When Ta$_2$CrCo$_3$ [R-3m] is calculated with DFT-HSE06, the density of states within about 0.4 eV of the Fermi level is 0.549 states/eV per atom, the shear modulus (Hill average) is 135.4 GPa, the Young's modulus (Hill average) is 348.7 GPa, the elastic constant C11 is 467.6 GPa, the elastic constant C12 is 153.7 GPa and the elastic constant C13 is 178.9 GPa.
We ran DFT-r2SCAN on Cu$_3$PSe$_4$ [P-43m] (+1% biaxial strain in the (001) plane) and found that its volume is 20.6 Å³/atom. When unstrained Cu3PSe4 (Pmn21) is measured, the volume is 20.39 Å³/atom (diffraction).
When Ti$_2$VMoSi$_4$ [Pmm2] is calculated with PET-OMat-S (machine-learned potential), the shear modulus (Hill average) is 65.03 GPa, the Young's modulus (Hill average) is 171.1 GPa, the Poisson's ratio (Hill average) is 0.316, the longitudinal speed of sound in a polycrystal is 6.898 km/s, the transverse speed of sound in a polycrystal is 3.580 km/s and the elastic Debye temperature is 489.0 K.
When CoS [F-43m] is calculated with DFT-PBEsol, the volume is 14.6 Å³/atom. Experimentally, CoS (P63/mmc) has a volume of 12.66 Å³/atom (diffraction).
We ran DFT-HSE06 on Hf$_4$RhIn [P4/mmm] (+2.4% biaxial strain in the (001) plane, other dimensions held) and found that its calculated band gap is 0.00 eV.
When Mg$_3$BN$_3$ [P6$_3$/m] (at 12 GPa) is calculated with DFT-PBEsol, the volume is 9.4 Å³/atom. As measured, Mg3BN3 (P63/mmc) at ambient pressure has a volume of 12.46 Å³/atom (diffraction).
We ran DFT-HSE06 on HfZrMoRh [F-43m] and found that its elastic constant C44 is 61.94 GPa, its Poisson's ratio (Hill average) is 0.300, its longitudinal speed of sound in a polycrystal is 5.128 km/s, its transverse speed of sound in a polycrystal is 2.742 km/s and its elastic Debye temperature is 351.0 K.
We ran LDA (VWN) on ZrAgSi [P-6m2] and found that its density of states within about 0.2 eV of the Fermi level is 0.527 states/eV per atom and its mean Fermi velocity is 2.785 10⁵ m/s.
When ZrSiO4 [I41/amd] (-1% biaxial strain in the (110) plane) is calculated with DFT-r2SCAN (remark: without LO-TO splitting), the highest zone-center phonon is 1028 cm-1. As measured, unstrained ZrSiO4 (zircon, tetragonal, I41/amd) has a highest zone-centre phonon of 1008 cm⁻¹ (Raman spectroscopy).
We ran r²SCAN+rVV10 on TiNbNi2Zn2 [P-3m1] and found that its density of states within about 0.2 eV of the Fermi level is 0.413 states/eV per atom.
When AcRhH6 [R-3m] is calculated with RS-DDH+SOC, the calculated band gap is 3.33 eV.
We ran DFT-r2SCAN on Mg$_4$Cd$_2$TeSe$_5$ [P1] (-2% uniaxial strain along [001]) and found that its energy relative to the unstrained cell is 1.592 meV/atom and its uniaxial stress, positive in tension is -0.882 GPa.
When GeSi$_3$C$_3$Sn [Cm] is calculated with DFT-r2SCAN, the lattice constant a is 6.788 Å, the lattice constant b is 6.871 Å, the lattice constant c is 5.767 Å, the density is 4.671 g/cm³, the mean distance to the nearest neighbour is 1.999 Å and the β of the conventional cell is 124.5 °.
We ran DFT-HSE06 on BaSnSSe [Pmm2] and found that its calculated band gap is 0.74 eV.
When GaAlN$_2$ [R3m] (+2% biaxial strain in the (0001) plane, other dimensions held) is calculated with HLE17, the calculated smallest direct gap is 2.946 eV.
We ran PET-OMat-S (machine-learned potential) on VNb$_2$TaC$_4$ [Pmm2] and found that its lowest optical phonon at the zone centre (negative if imaginary) is 91.78 cm⁻¹.
When Cs$_2$Rb$_2$AuBr$_3$ [Cmmm] is calculated with PET-OMat-S (machine-learned potential), the formation energy is -1.49 eV/atom.
We ran HISS+SOC on PbMg4SeTe4 [I4/mmm] and found that its calculated band gap is 1.06 eV.
We ran SCAN+rVV10 on ZrReS$_2$Te$_2$ [P3m1] and found that its volume is 23.8 Å³/atom.
When alpha-V$_2$O$_5$ [Pmmn] (+1.5% shear strain between [010] and [100]) is calculated with WC, the calculated band gap is 1.81 eV. In the lab, unstrained V2O5 (Pmmn) shows a band gap of 2.1 eV.
We ran PET-OMat-S (machine-learned potential) on ZnCuSb$_2$ [Amm2] (remark: without LO-TO splitting) and found that its highest zone-center phonon is 193 cm-1.
We ran SevenNet-l3i5 (machine-learned potential) on BaSrCu$_2$Sb$_2$ [Imm2] and found that its volume is 28.0 Å³/atom.
We ran DFT-HSE06 on Au$_2$Ga$_2$SeTe$_3$ [C2] (remark: doubtful: the gap is so narrow that the bands may be inverted) and found that its electron effective mass is 0.03 m_e.
When Ti$_4$NiZn [P4/mmm] is calculated with PET-OMat-S (machine-learned potential), the bulk modulus is 117 GPa.